| Compound | Symmetry | Case | Functional | Remark | Result | experimental value |
|---|---|---|---|---|---|---|
| hexagonal close-packed Mg | - | under 8 GPa pressure | PBEsol | - | average volume per atom 19.2 Å^3/atom | Mg (P63/mmc) at ambient pressure: volume 23.24 Å³/atom (diffraction) |
| Al2W4CN | P-3m1 | - | PBEsol | without LO-TO splitting | highest Γ-point phonon frequency 744 cm^-1 | - |